Computed values

1T-tantalum diselenide (P-3m1, No. 164) by vdW-DF3-opt2 => atomic volume 21.6 Å^3/atom [expt.: TaSe2 (P63/mmc): volume 21.58 Å³/atom (diffraction)]
BaZn2P2 (I4/mmm, No. 139) by r2SCAN+rVV10 => atomic volume 20.9 Å^3/atom [expt.: volume 21.37 Å³/atom (diffraction)]
1T-NiTe2 (P-3m1) by r²SCAN => lowest principal value of ρ_e-ph at 300 K from the r2SCAN functional 25.40 μΩ·cm, resistivity anisotropy ρ_max/ρ_min (r2SCAN) 1.08, phonon-limited resistivity at 77 K from the Ziman formula (r2SCAN) 5.22 μΩ·cm, phonon-limited (1/ρ)(dρ/dT) at T = 300 K from r2SCAN 0.347 % per K, Drude relaxation time at 300 K (r2SCAN) 8.6 fs, plasma energy ħω_p (r2SCAN) 4.68 eV
PdAs (P63/mmc, No. 194) by PBEsol => atomic volume 17.1 Å^3/atom
BaPt2O4 (Pnma, No. 62) by r²SCAN => atomic volume 15.8 Å^3/atom
Ba3OsON4 (I4cm, No. 108), temperature: 300 by Boltzmann equation in PET-MAD, on a structure that the potential relaxed and DFT didn't => Tr(κ_L)/3 at 300 K (BTE, ML interatomic potential) 1.52 W/(m K), BTE-calculated κ_latt in the direction of easiest heat flow at 300 K (ML interatomic potential) 1.57 W/(m K), smallest principal value of the MLIP-based BTE lattice thermal conductivity tensor at 300 K 1.43 W/(m K), κ_L,max/κ_L,min at 300 K (MLIP, BTE) 1.10, average lattice thermal conductivity without isotope scattering at 300 K from the Boltzmann transport equation with a machine-learned interatomic potential 1.53 W/(m K), mode-averaged relative phonon linewidth ⟨Γ/ω⟩ (MLFF + BTE, 300 K) 5.8 %
CrVO4-type indium phosphate by r2SCAN+rVV10 => D_calc 4.85 g cm⁻³, atomisation energy per atom 5.23 eV/atom [expt.: density 4.9 g/cm³ (orthorhombic, 298 K)]
LuB2C (Pbam) by r2SCAN+rVV10, from the Fermi surface => mean plasma frequency 4.17 eV
YNiBC (P4/nmm, No. 129) by r²SCAN => E_form -0.60 eV/atom
SrSnSb2 (P4/mmm, No. 123) by r2SCAN+rVV10 => E_form -0.47 eV/atom
cadmium hydroxybromide (C2/m, No. 12) by r2SCAN+rVV10 => atomic volume 16.9 Å^3/atom
Ta3N4 (Amm2) by r²SCAN => minimum plasma frequency over polarization directions 1.24 eV, solar absorption efficiency of a flat surface 62 %, LSPR quality factor −ε′/ε″ (λ = 633 nm) 0.00, reflectance at 633 nm 36 %